DFT results

Compound	Symmetry	System	Functional	Remark	Calculated Eg [eV]	experimental value
SnPb2S3	Amm2	-1% [001] uniaxial strain	HSE06	-	1.2	-
Ga2Te2ClBr	Cm	-	revM06	-	3.5	-
Li4H16As3PC4O12	P1	-	HSE06+D3	-	6.6	-
SnAuAgO2	C2/c	-	SCAN+rVV10	-	0.5	-
BeSe	P63/mmc	at 4 GPa	HSE06	-	1.0	BeSe (F-43m) at ambient pressure: band gap 4.0 eV
Ag2SiS3	Cc	using the Ag2GeS3 cell parameters	HSE06	-	2.3	-
As4Se2S3	C2/c	-2.4% [100] uniaxial strain	MGGAC	-	1.2	-
In6TeSe2S3	P3m1	-3% axial strain along [11-20] at fixed cross-section	HSE06+D3	-	0.6	-
CuNiY	Pmma	biaxial ε∥ = +2%, (100) plane	PBEsol	-	0.0	-
UPd2Si2	I4/mmm	+3.6% biaxial strain in the (001) plane, other dimensions held	HSE06	-	0.0	unstrained UPd2Si2 (ThCr2Si2 type, I4/mmm): band gap 0 eV (a metal, no gap)
TiAl2MnO6	R3	biaxial ε∥ = -0.5%, (0001) plane	PBEsol	not the ground state	1.0	-
wurtzite CdS	-	biaxial ε∥ = +2%, (10-10) plane	GW (G₀W₀@PBE)	-	1.9	unstrained CdS (greenockite, P63mc): band gap 2.4 eV
HgCaBaP2	Cmc21	-	PBEsol	-	0.5	-
B2PAs	I-42d	+1.6% [001] uniaxial strain	TASK	-	1.4	-
AgNiCo8	P3m1	biaxial ε∥ = +3%, (11-20) plane	r²SCAN	-	0.0	-
Sn3MgO4	Amm2	-	GW (G₀W₀@r2SCAN)	-	1.7	-
NiCo2Ru	Cm	-	LDA	-	0.0	-
Ga7AlTe3Se5	P3m1	at 4 GPa	HSE06+D3	-	1.0	-
chalcopyrite ZnGeAs2	I-42d	-	GW (G₀W₀@HSE06)	-	1.3	band gap 1.15 eV
PbZnCdO4	P2/m	-	r²SCAN	-	0.4	-
orthorhombic CsPbBr3	Pnma	-	AM05	-	2.9	-
NiO2	I41/amd	-	HSE06	-	0.0	-
AlKTe2	P42/m	-	GW (G₀W₀@r2SCAN)	-	3.8	-
Cd2FeHgTe4	Pmm2	-	HSE06	-	1.5	-
Ca3GeO5	P-43m	ε_biax = -1.5% in the (001) plane, all other strains zero	HSE06	-	4.1	-
Sc3NiGa2Al3	P-62m	-	SCAN	-	0.0	-
MgCa2AsN	P4/mmm	-	PBEsol	-	0.0	-
Cd3PbSeTe3	Pmm2	biaxial ε∥ = +1%, (001) plane	HSE06	-	1.7	-
MgRb2IBr3	Immm	at a pressure of 3 GPa	HSE06	-	4.7	-
Ti3Al	P63/mmc	+1% biaxial strain in the (11-20) plane, other dimensions held	PBEsol	-	0.0	unstrained Ti3Al (P63/mmc): band gap 0 eV (metallic, no gap)
Ni3P2	P-4m2	+2% [100] uniaxial strain	r²SCAN	-	0.0	-
CH3SiNO	Pnma	at 4 GPa	evGW0@r2SCAN	-	8.9	-